First-principles data

DFT (r2SCAN) run on Al4Ag8Sc (#139) finished: nearest neighbours (Ag–Al) = 2.67 Å, nearest neighbours (Sc–Ag) = 3.11 Å
DFT (r2SCAN) run on U2Sn2S7 (Imm2) finished: electron mass (along a) = 7.7 m_e, electron mass (along b) = 17 m_e, electron mass (along c) = 25 m_e
r2SCAN+rVV10 run on Al2Ag2Te3Se (#5) finished: shear modulus = 16.9 GPa, Young's modulus = 45.7 GPa, Poisson ratio = 0.35, density = 5.30 g/cm³, hydrostatic bulk modulus = 52.1 GPa, universal anisotropy index = 0.83
hybrid DFT (HSE06) run on MgMnSc2O6 (R-3) finished: computed band gap = 4.0 eV
DFT (r2SCAN) run on Rb2GeO2S (#2) finished: quadrupole coupling size (S) = 26.2 MHz, highest NQR line (S) = 13.2 MHz
DFT (r2SCAN) run on Nb2Ni3Al (P63/mmc) finished: states at the Fermi level per eV per atom of its element (Nb 4d) = 1.31, states at the Fermi level per eV per atom of its element (Ni 3d) = 0.73, states at the Fermi level per eV per atom of its element (Al 3p) = 0.35
hybrid DFT (HSE06) run on Fe2Ag5F12 (#12) finished: sizes of the largest moments within atomic spheres (Fe) = 4.04 μB, sizes of the largest moments within atomic spheres (Ag) = 0.57 μB, sizes of the largest moments within atomic spheres (F) = 0.14 μB
DFT (r2SCAN) run on Ni4Fe3V2 (#12) finished: volume = 11 Å³ per atom
DFT (r2SCAN) run on Pt4NiMg5 (#123) finished: interband ε2 (0.5 eV) = 30, interband ε2 (0.75 eV) = 24, interband ε2 (1 eV) = 28, interband ε2 (1.25 eV) = 27, interband ε2 (1.5 eV) = 22, interband ε2 (2 eV) = 14
DFT (r2SCAN) run on Zn2RuMn (#139) finished: resistivity times mean free path along worst axis = 12.7 ×10⁻¹⁶ Ω m², spin polarisation of current = 53 %
DFT (r2SCAN) run on Rh5Nb4Ti (#123) finished: interband ε2 (0.5 eV) = 80, interband ε2 (0.75 eV) = 40, interband ε2 (1 eV) = 29, interband ε2 (1.25 eV) = 26, interband ε2 (1.5 eV) = 27, interband ε2 (2 eV) = 34
DFT (r2SCAN) run on K4BiNp3O12 (C2/m) finished: density = 6.63 g/cm³
DFT (r2SCAN) run on Cu4Pd2Ca2P5 (#139) finished: interband ε2 (3 eV) = 12, interband ε2 (5 eV) = 8.5
r2SCAN+rVV10 run on BiScCa (#129) (remark: metallic, and in good metals electrons carry most of the heat) finished: bulk over shear modulus = 1.52, longitudinal sound speed = 3.93 km/s, transverse sound speed = 2.33 km/s, mean sound speed = 2.58 km/s, Debye temperature = 251 K, minimum lattice thermal conductivity = 0.51 W/(m K)
DFT (r2SCAN) run on IrFe5 (#123) finished: shear modulus = 89.2 GPa, Young's modulus = 233 GPa, Poisson ratio = 0.31, density = 10.6 g/cm³, hydrostatic bulk modulus = 202 GPa, universal anisotropy index = 0.62
r2SCAN+U run on VTl2RbF6 (#14) finished: electrons per atom (filled shells, V 3d) = 2.9, band centre from the valence band top (filled shells, V 3d) = -2.30 eV, electrons per atom (filled shells, F 2p) = 5.6, band centre from the valence band top (filled shells, F 2p) = -4.62 eV
DFT (r2SCAN) run on RuIr5 (Cmmm) finished: width of hyperbolic range = 0.00 eV, mean interband ε2 from 800 to 2500 nm = 51
r2SCAN shifted to the HSE06 gap run on Ag2MgSnS4 (P-42m) finished: computed onset above band gap = 0.03 eV, onset of direct absorption at 10 per μm = 2.71 eV, direct absorption at 589 nm = 3.7 per μm, efficiency of an ideal solar cell 0.5 μm thick by direct absorption = 28.6 %
DFT (r2SCAN) run on SrZn(OH)4·H2O (#2) finished: electron density of states mass = 0.47 m_e, effective density of conduction states at 300 K = 8e+18 per cm³, distance to the next conduction band = 2.58 eV, hole mass = 6.1 m_e, hole density of states mass = 11 m_e, effective density of valence states at 300 K = 9.4e+20 per cm³
DFT (r2SCAN) run on MgFePd2 (P4/mmm) finished: nearest neighbours (Fe–Pd) = 2.62 Å, nearest neighbours (Mg–Pd) = 2.77 Å
r2SCAN+U run on CrSr2SbO6 (#12) finished: field gradient Vzz (Sr) = -2.51 ×10²¹ V/m², field gradient's asymmetry (Sr) = 0.48, quadrupole coupling size (Sr) = 18.5 MHz, highest NQR line (Sr) = 3.03 MHz, field gradient Vzz (Cr) = 0.175 ×10²¹ V/m², field gradient's asymmetry (Cr) = 0.95
DFT (r2SCAN) run on Ta2MnCo3 (R-3m) finished: quadrupole coupling size (Mn) = 13.9 MHz, highest NQR line (Mn) = 4.17 MHz, field gradient Vzz (Co) = 2.78 ×10²¹ V/m², field gradient's asymmetry (Co) = 0.53, quadrupole coupling size (Co) = 28.2 MHz, highest NQR line (Co) = 5.87 MHz
hybrid DFT (HSE06) run on Li7Ba2CuN4 (Imm2) finished: computed band gap = 1.3 eV
DFT (r2SCAN) run on PbLi3F7 (#8) finished: mean Bader basin volume (Li) = 3.2 Å³, mean Bader basin volume (Pb) = 12.6 Å³, mean Bader basin volume (F) = 14.6 Å³
r2SCAN+rVV10 run on MnFr2Te2 (#72) finished: formation energy = -1.1 eV per atom
DFT (r2SCAN) run on ScPdPtSn (F-43m) finished: electrons per atom (filled shells, Sc 3d) = 1.8, band centre from the Fermi level (filled shells, Sc 3d) = -2.89 eV, electrons per atom (filled shells, Pd 4d) = 9.4, band centre from the Fermi level (filled shells, Pd 4d) = -3.42 eV, electrons per atom (filled shells, Pt 5d) = 9.1, band centre from the Fermi level (filled shells, Pt 5d) = -3.75 eV
DFT (r2SCAN) run on V2SrRa2O8 (#160) finished: electron density of states mass = 5.5 m_e, effective density of conduction states at 300 K = 3.2e+20 per cm³, distance to the next conduction band = 0.21 eV, hole mass = 6.4 m_e, hole density of states mass = 17 m_e, effective density of valence states at 300 K = 1.7e+21 per cm³
r2SCAN+rVV10 run on InAc2CaN (#123) finished: formation energy = -0.9 eV per atom
r2SCAN+rVV10 run on PtRb2TeS (#44) finished: formation energy = -1.0 eV per atom
DFT (r2SCAN) run on ScCeSi (#139) finished: site moments (Ce) = 1.21 μB, site moments (Sc) = 0.26 μB, site moments (Si) = -0.06 μB; vs experiment: ScCeSi (P-1): ordered moment = 1.51 μB (for Ce, 1.5 K, neutron powder diffraction)
DFT (r2SCAN) run on Nb4SiC3 MAX phase finished: formation energy = -0.6 eV per atom
r2SCAN+U run on Np2CsF8 (#12) finished: site moments (Np) = 3.08 μB